## D022 NbPd3 [I4/mmm], under +1.8% shear between [110] and [001]
HSE06 results
remark: without LO-TO splitting
highest zone-center phonon frequency: 213 cm⁻¹

## delafossite CuInO2 [R-3m], +1.2% shear strain between [0001] and [1-100]
HSE06 results
remark: without LO-TO splitting
highest zone-center phonon frequency: 675 cm⁻¹
experiment: unstrained CuInO2 (3-layer polytype, R-3m): highest zone-centre phonon 678 cm⁻¹ (powder, Raman)

## In2BN2P [Imm2]
r2SCAN results
remark: without LO-TO splitting
highest zone-center phonon frequency: 859 cm⁻¹

## trigonal Sn3S2Se4 [P-3m1], (0001) in-plane biaxial strain of +4.5%
PET-OMAD-S+D3(BJ) (machine-learned potential) results
remark: doubtful: it relaxed to a cell whose proportions differ from the given one's by over 8%; without LO-TO splitting
highest zone-center phonon frequency: 276 cm⁻¹

## B19 MoIr [Pmma]
vdW-DF2 results
remark: without LO-TO splitting
highest zone-center phonon frequency: 196 cm⁻¹

## SrLiBi [P63/mmc]
optB88-vdW results
remark: without LO-TO splitting
highest zone-center phonon frequency: 359 cm⁻¹

## trigonal RbLiTeBr6 [P312]
HISS results
remark: without LO-TO splitting
highest zone-center phonon frequency: 254 cm⁻¹

## trigonal HfRuI6 [P-31m], under biaxial strain of +1.5% in the (0001) plane, other dimensions fixed
HSE06+D3 results
remark: without LO-TO splitting
highest zone-center phonon frequency: 208 cm⁻¹

## 9R-BaRuO3 [R-3m]
PET-OMat-S (machine-learned potential) results
remark: without LO-TO splitting
highest zone-center phonon frequency: 587 cm⁻¹
experiment: highest zone-centre phonon 625 cm⁻¹ (9-layer polytype, single crystal, 300 K, Raman scattering)

## InCuSe2 [R-3m], on the lattice of YCuSe2
r2SCAN results
remark: without LO-TO splitting
highest zone-center phonon frequency: 280 cm⁻¹
experiment: unstrained InCuSe2 (I-42d): highest zone-centre phonon 212 cm⁻¹ (unpolarised far-infrared reflectivity)

## rhombohedral WCl6 [R-3]
r2SCAN+D3(BJ) results
remark: without LO-TO splitting
highest zone-center phonon frequency: 410 cm⁻¹
experiment: highest zone-centre phonon 409 cm⁻¹ (powder, 295 K, FT-Raman)

## tetragonal GaBP2 [P-4m2], ε_[001] = -1%, uniaxial
r2SCAN results
remark: without LO-TO splitting
highest zone-center phonon frequency: 686 cm⁻¹

## trigonal Pb2CGe [P3m1]
r2SCAN results
remark: without LO-TO splitting
highest zone-center phonon frequency: 474 cm⁻¹

## tetragonal ordered Rb0.5K1.5S [P-4m2]
GAM results
remark: without LO-TO splitting
highest zone-center phonon frequency: 179 cm⁻¹

## SiSn [P63mc], -1.5% biaxial strain in the (0001) plane
r2SCAN results
remark: without LO-TO splitting
highest zone-center phonon frequency: 360 cm⁻¹

## rhombohedral ordered Mg0.75Zn0.25Te [R-3m]
PBEsol results
remark: without LO-TO splitting
highest zone-center phonon frequency: 274 cm⁻¹

## trigonal PdAuSb2 [P-3m1]
PBEsol results
remark: without LO-TO splitting
highest zone-center phonon frequency: 185 cm⁻¹

## tetragonal ordered Si0.125Ge0.875 [P-4m2], at a pressure of 8 GPa
LDA results
remark: without LO-TO splitting
highest zone-center phonon frequency: 431 cm⁻¹

## Cd5SSe4 [R3m]
HSE06 results
remark: without LO-TO splitting
highest zone-center phonon frequency: 277 cm⁻¹

## α-Sn
PBEsol results
remark: without LO-TO splitting
highest zone-center phonon frequency: 182 cm⁻¹
experiment: Sn (alpha-Sn, diamond structure, Fd-3m): highest zone-centre phonon 197 cm⁻¹ (film, Raman spectroscopy)

## spinel MgV2O4 [Fd-3m], -1.6% uniaxial strain along [001]
PBEsol results
remark: not the ground state; without LO-TO splitting
highest zone-center phonon frequency: 675 cm⁻¹

## trigonal In4Ga2P3As3 [P3m1], at a pressure of 4 GPa
r2SCAN results
remark: without LO-TO splitting
highest zone-center phonon frequency: 387 cm⁻¹

## monoclinic Fr2K3I2Br3 [C2/m]
PBEsol results
remark: without LO-TO splitting
highest zone-center phonon frequency: 148 cm⁻¹

## tetragonal TiZn2Al [P4/mmm]
PET-OMAD-S (machine-learned potential) results
remark: without LO-TO splitting
highest zone-center phonon frequency: 330 cm⁻¹

## trigonal As2Se3 [P-3m1]
SevenNet-l3i5+D3(BJ) (machine-learned potential) results
remark: without LO-TO splitting
highest zone-center phonon frequency: 270 cm⁻¹

## rhombohedral LaScO2 [R-3m], at a pressure of 12 GPa
SevenNet-0 (machine-learned potential) results
remark: without LO-TO splitting
highest zone-center phonon frequency: 680 cm⁻¹

## rhombohedral PbSnTe2 [R3m]
HSE06 results
remark: without LO-TO splitting
highest zone-center phonon frequency: 139 cm⁻¹
experiment: Pb0.5Sn0.5Te (alloy, cubic rocksalt, Fm-3m): highest zone-centre phonon 29.04 cm⁻¹ (5 K, inelastic neutron scattering)

## tetragonal ordered Mg0.5Cd0.25Zn0.25O [P-4m2], ε_[001] = -1%, uniaxial
r2SCAN results
remark: without LO-TO splitting
highest zone-center phonon frequency: 625 cm⁻¹

## Sn2HfTe6 [C2/m], on the lattice of Sn2TiTe6
r2SCAN+rVV10 results
remark: without LO-TO splitting
highest zone-center phonon frequency: 179 cm⁻¹

## trigonal ordered Sn0.125Ge0.75Si0.125 [P3m1]
r2SCAN results
remark: without LO-TO splitting
highest zone-center phonon frequency: 367 cm⁻¹

## cubic AuGeSb [P2_13], fixed AuSnSb cell
PBEsol results
remark: without LO-TO splitting
highest zone-center phonon frequency: 161 cm⁻¹

## rhombohedral IrPt3Rh4 [R-3m], at a pressure of 1.5 GPa
PET-OMat-S (machine-learned potential) results
remark: without LO-TO splitting
highest zone-center phonon frequency: 224 cm⁻¹